Calculated properties

MnFe6 (space group C2/m, no. 12) | r2SCAN (remark: not the ground state) | density of states within about 0.2 eV of the Fermi level: 0.981 states/eV per atom | spin polarisation near the Fermi level: -22.29 % | largest spin moment on one atom: 2.574 μB
ScHOSe (space group P2_1/m, no. 11) | MS2 | hole mass (harmonic mean over directions): 0.657 m_e
Co2Cu2NiAl5 (space group P-1, no. 2) | HSE06 | theoretical band gap: 0.00 eV
CoNi7Si2 (space group I4/mmm) | PBEsol (remark: not the ground state) | net magnetic moment: 0.31 μB per atom
Fe2N (space group P-31m, no. 162) | PET-OMat-S (machine-learned potential) | formation energy: -0.08 eV per atom [lab value: Fe2N (ζ orthorhombic, Pbcn): formation enthalpy = -0.9 kcal/mol, or -0.013 eV/atom]
Ga5Al2Sb7 (space group I-4m2) | r2SCAN-L | hole mass (harmonic mean over directions): 0.098 m_e
C14H8S2 (space group P21/c) | rVV10 (remark: doubtful: two programs disagree under rVV10) | mean electron effective mass: 2.26 electron masses
NaAlSiO4 (space group I-4, no. 82) | PBEsol | volume: 13.5 Å³ per atom [lab value: NaAlSiO4 (P32): volume = 13.44 Å³/atom (300 K, diffraction)]
HfFe4Cu (space group F-43m, no. 216) | PBEsol | formation energy: -0.11 eV per atom
TaCu2 (space group Immm) | AM05 | density of states within about 0.2 eV of the Fermi level: 0.372 states/eV per atom | mean Fermi velocity: 4.738 10⁵ m/s
CsTlLi2Br4 (space group I-42m, no. 121) | HSE06 (remark: without LO-TO splitting) | highest zone-center phonon frequency: 235 cm⁻¹
Na3In3Ga2N6 (space group P-6) | SevenNet-l3i5 (machine-learned potential) | formation energy: 0.15 eV per atom
ordered Cd0.5Mg0.5Se (space group P3m1, no. 156) | r2SCAN | volume: 27.6 Å³ per atom
MnAu5Al (space group P4/mmm, no. 123) | SevenNet-l3i5 (machine-learned potential) | shear modulus (Hill average): 14.85 GPa | Young's modulus (Hill average): 42.91 GPa | Poisson's ratio (Hill average): 0.445 | longitudinal speed of sound in a polycrystal: 3.271 km/s | transverse speed of sound in a polycrystal: 1.034 km/s | elastic Debye temperature: 133.2 K
Y2Al3 (space group Cmcm, no. 63) | PBEsol | elastic Debye temperature: 428.6 K
Li3SbSe4 (space group I4/mmm, no. 139) | mBEEF | formation energy: -0.69 eV per atom
MnZn (space group P4/mmm, no. 123), at the lattice parameters of MnAl | WC | net magnetic moment: 1.46 μB per atom
Na2InH5 (space group P4/mmm) | AM05 | hole mass (harmonic mean over directions): 0.737 m_e
C5H5NO (space group P41212) | MS1 | hole mass (harmonic mean over directions): 4.820 m_e
RuCo2IrRh2Al6 (space group Pmm2, no. 25) | HSE06 | formation energy: -0.97 eV per atom
CaPb2Te3 (space group P-3m1, no. 164), at the lattice parameters of SrPb2Te3 | GLLB-SC | theoretical smallest direct gap: 2.151 eV
GeTi4C4Sn (space group I-4, no. 82) | HSE06 (remark: doubtful: it includes the strain energy of another functional's geometry) | formation energy: 0.08 eV per atom
Ne (space group Im-3m, no. 229), (001) biaxial strain, ε = +1% | LDA (remark: doubtful) | hole mass (harmonic mean over directions): 3.714 m_e
Cd2GaBiO6 (space group R3), on the lattice of Mg2GaBiO6 | PBEsol | bulk modulus: 246 GPa
Pt2ZnGe2 (space group P-3m1, no. 164) | PET-MAD-S 1.6 (machine-learned potential) (remark: doubtful: it relaxed to a cell whose proportions differ from the given one's by over 8%) | volume: 16.9 Å³ per atom
Pt2Mo-type VNi2 (space group Immm), +3% shear strain between [010] and [100] | HSE06 | theoretical band gap: 0.00 eV
La4Zn2In (space group R-3m, no. 166) | r2SCAN | elastic constant C33: 80.67 GPa | elastic constant C44: 5.27 GPa | Poisson's ratio (Hill average): 0.384 | longitudinal speed of sound in a polycrystal: 2.815 km/s | transverse speed of sound in a polycrystal: 1.222 km/s | elastic Debye temperature: 132.6 K
Na2ZnSnSe4 (space group I-42m, no. 121) | PBEsol | formation energy: -0.72 eV per atom
rocksalt HgTe, at a pressure of 2 GPa | WC | volume: 26.4 Å³ per atom [lab value: HgTe (F-43m) at ambient pressure: volume = 34.01 Å³/atom (diffraction)]
InMn4NiSe8 (space group F-43m) | PBEsol | elastic constant C44: 27.82 GPa | largest spin moment on one atom: 3.435 μB | Poisson's ratio (Hill average): 0.319 | longitudinal speed of sound in a polycrystal: 3.638 km/s | transverse speed of sound in a polycrystal: 1.874 km/s | elastic Debye temperature: 228.9 K
Mn2Pd3Al (space group P4mm, no. 99), spin-restricted | LDA | theoretical band gap: 0.00 eV
Ag3AlF8 (space group C222, no. 21) | PET-MAD-S 1.6 (machine-learned potential) | formation energy: -2.07 eV per atom